Calculated properties

formula, symmetry, case, functional, theoretical band gap [eV], experimental value
WMoTe4, "Pmn21, orthorhombic", "2D sheet, number of layers: 1", revPBE, 0.0, -
Ba2Te3(110), "I41md, tetragonal", thickness t = 9.4 Å, HSE06 hybrid DFT, 1.6, -
AuCu(11-20), "P-6m2, hexagonal", thickness t = 7.1 Å, PBEsol+D3(BJ), 0.0, -
TiCoGe, "P31m, trigonal", -, DFT (PBE), 0.0, -
BaSrHfTiO6, F-43m, -, DFT (PBEsol), 2.4, -
Mg3Cd3S3TeSe2, "P31m, trigonal", -, HSE06@PBE, 2.2, -
BaPb3(0001), "R-3m, rhombohedral", thickness t = 22.9 Å, DFT (PBE), 0.0, "bulk BaPb3 (R-3m): band gap 0 eV (a metal, no gap)"
trirutile MgTa2O6(100), -, thickness t = 4.7 Å, HSE06@PBE, 5.3, "MgTa2O6 (P42/mnm): optical gap 4.28 eV (at an unstated temperature, from the absorption edge in transmission, on a single crystal)"